- Sn₂Si₂Ge₃C [#35]: r2SCAN meta-GGA atomic volume 21 Å3/atom
- VSe [P63/mmc]: r2SCAN meta-GGA (remark: not the ground state) atomic volume 19 Å3/atom [experiment: volume 16.59 Å³/atom (diffraction)]
- Mo₂V₃ [#166], P = 12 GPa: AM05 atomic volume 13 Å3/atom
- Zr₄Se₃S [#107]: GFN1-xTB (tight binding) (remark: doubtful: it relaxed to a cell whose proportions differ from the given one's by over 8%) atomic volume 22 Å3/atom
- ZrCaK₂S₄ [#10]: r²SCAN+D3(BJ)-ATM atomic volume 24 Å3/atom
- In5GaAs2Sb4 [C2]: HISS atomic volume 31 Å3/atom
- Y₂TeSe₃ [#115]: DFT-LDA atomic volume 23 Å3/atom
- corundum-type In2O3 [R-3c]: r2SCAN meta-GGA atomic volume 13 Å3/atom [experiment: volume 12.61 Å³/atom (diffraction)]
- AlCuPt₂ [#123]: OFR2 atomic volume 14 Å3/atom
- HgIn4As4Se [R3m]: SevenNet-l3i5+D3(BJ) (machine-learned potential) atomic volume 29 Å3/atom
- TiNb4 [C2/m]: DFT (PBEsol) atomic volume 17 Å3/atom
- Cu2TiBr6 [R-3]: r²SCAN+rVV10 atomic volume 25 Å3/atom